DFT results

1. CsGaS2-mC16: DFT (PBE) volume 33 Å³ per atom; vs observed: volume 30.83 Å³/atom (diffraction)
2. Sr3Ti2SnO9 (space group P4/mmm), +4.5% (001) biaxial strain: SevenNet-l3i5 (machine-learned potential) volume 14 Å³ per atom
3. Zn2ScAl3O8 (space group R-3m), +0.8% (0001) biaxial strain: DFT (PBEsol) volume 10 Å³ per atom
4. W2Mn3Si (space group P6_3/mmc), -1.2% strain applied along the [0001] axis: DFT (PBEsol) volume 12 Å³ per atom
5. Sb4S3Te3 (space group C2/m), +1% (001) biaxial strain: PBE+D3(BJ) volume 29 Å³ per atom
6. PbSi4C3Ge2 (space group R3m): rev-vdW-DF2 volume 15 Å³ per atom
7. SnSi11 (space group C222), at 6 gigapascals: PET-OMat-S (machine-learned potential) volume 16 Å³ per atom
8. α-tin(II) oxide (space group P4/nmm), +2% (001) biaxial strain: PBE+D3(BJ) volume 18 Å³ per atom; vs observed: unstrained SnO (P4/nmm): volume 17.46 Å³/atom (diffraction)
9. W3MoO12 (space group I4mm), -0.8% strain applied along the [001] axis: r2SCAN meta-GGA volume 14 Å³ per atom
10. TaWC2 (space group Pmm2), +1% (001) biaxial strain: PET-OMAD-S (machine-learned potential) volume 11 Å³ per atom
11. WTiS4 (space group Imma), at 15 gigapascals: GFN1-xTB (tight binding) volume 14 Å³ per atom
12. K2Li8TaNbO10 (space group P1), -0.8% biaxial strain in the (010) plane: DFT-LDA volume 10 Å³ per atom